Task: estimate the r2SCAN+D3(BJ) result for ordered Ta0.75Nb0.25Se2 (R-3m).
Answer: atomic volume 22 Å³ per atom

Task: estimate the rVV10 result for LiSr2AgO4 (P4/mmm).
Answer: atomic volume 14 Å³ per atom

Q: What does LDA give for FeCoAl2 (Fm-3m) (at 5 GPa)?
A: The atomic volume is 11 Å³ per atom.

Task: estimate the MACE-MPA-0 (machine-learned potential) result for NiAl5 (C2/m).
Answer: atomic volume 15 Å³ per atom

Q: What does r²SCAN give for Sc2RuCo (P4/mmm)?
A: The atomic volume is 16 Å³ per atom.

Q: What does r²SCAN give for Pt3Al (Pm-3m) (+0.8% biaxial strain in the (110) plane)?
A: The atomic volume is 15 Å³ per atom.

Task: estimate the PET-OMat-S (machine-learned potential) result for Li3NbS3Te (R3m).
Answer: atomic volume 30 Å³ per atom

Task: estimate the PET-OMat-S (machine-learned potential) result for Cs2PdTe2 (Immm).
Answer: atomic volume 40 Å³ per atom

Task: estimate the PET-MAD-S 1.6 (machine-learned potential) result for Li2HgSe (Fm-3m).
Answer: atomic volume 19 Å³ per atom

Q: What does HSE give for MgAuCu2 (I4/mmm)?
A: The atomic volume is 15 Å³ per atom.

Q: What does SevenNet-l3i5 (machine-learned potential) give for ordered W0.75Mo0.25 (Cmmm)?
A: The atomic volume is 16 Å³ per atom.

Task: estimate the GGA-PBEsol result for CsRbSbF5 (Amm2) (+1.6% (100) biaxial strain).
Answer: atomic volume 21 Å³ per atom

Task: estimate the GGA-PBEsol result for VRu2Si (Fm-3m) (remark: not the ground state).
Answer: atomic volume 13 Å³ per atom

Task: estimate the GGA-PBEsol result for ordered Ta0.5Nb0.5As0.5P0.5 (Pc).
Answer: atomic volume 16 Å³ per atom

Task: estimate the r²SCAN result for Cu2InBSe4 (I-4).
Answer: atomic volume 21 Å³ per atom

Task: estimate the HISS result for γ-CuTi-type TiAg.
Answer: atomic volume 17 Å³ per atom
In the lab, TiAg (P4/mmm) shows a volume of 17.17 Å³/atom (diffraction).

Q: What does r²SCAN give for CoSi (cobalt monosilicide) (Pnma)?
A: The atomic volume is 11 Å³ per atom.

Q: What does r2SCAN+rVV10 give for CsRbSn2O3 (R-3m) (at 3 GPa)?
A: The atomic volume is 22 Å³ per atom.

Q: What does Stillinger-Weber (force field) give for Cd3S2Se (R3m)?
A: The atomic volume is 26 Å³ per atom.

Task: estimate the HSE result for ordered In0.5Al0.5Bi (I-42d).
Answer: atomic volume 35 Å³ per atom

Task: estimate the OFR2 result for In7Sn2 (P-31m).
Answer: atomic volume 26 Å³ per atom

Task: estimate the HSE result for In2Al4N5P (P3m1).
Answer: atomic volume 13 Å³ per atom

Q: What does r2SCAN50 give for K2TeI6 (Fm-3m)?
A: The atomic volume is 43 Å³ per atom.

Q: What does r2SCAN+D3(BJ) give for ordered BiSeI0.25Br0.75 (Cm)?
A: The atomic volume is 33 Å³ per atom.

Task: estimate the r²SCAN result for HfTaMn2 (P4/mmm).
Answer: atomic volume 15 Å³ per atom

Q: What does HISS give for Ag2Au2Al (C2/m)?
A: The atomic volume is 17 Å³ per atom.

Q: What does GGA-PBEsol give for MgCd2ZnO4 (P3m1)?
A: The atomic volume is 14 Å³ per atom.

Task: estimate the r²SCAN result for InAl3P4 (I-42m).
Answer: atomic volume 22 Å³ per atom

Task: estimate the r²SCAN result for YRu2Ge2 (I4/mmm).
Answer: atomic volume 18 Å³ per atom
As measured, it has a volume of 17.56 Å³/atom (diffraction).

Q: What does r2SCAN+D3(BJ) give for Rb2WOCl5 (I4mm)?
A: The atomic volume is 26 Å³ per atom.

Task: estimate the LDA result for Ca2Al2Se5 (P-3m1).
Answer: atomic volume 25 Å³ per atom

Task: estimate the PET-OMat-S (machine-learned potential) result for tetragonal BTO (P4mm) (-1.6% (110) biaxial strain).
Answer: atomic volume 13 Å³ per atom
In experiments on unstrained BaTiO3 (P4mm), the volume is 12.81 Å³/atom (298 K, diffraction).